First-principles data

Measurements on P3N5 (Imm2) at ambient pressure find a volume of 9.25 Å³/atom (diffraction). GGA-PBEsol predicts that gamma-triphosphorus pentanitride (external pressure of 8 GPa) has an average volume per atom of 8.8 Å3/atom.
GGA-PBEsol predicts that Li7TaO6 in R3 (-2.4% uniaxial strain along [0001]) has a static relative permittivity of 12.5.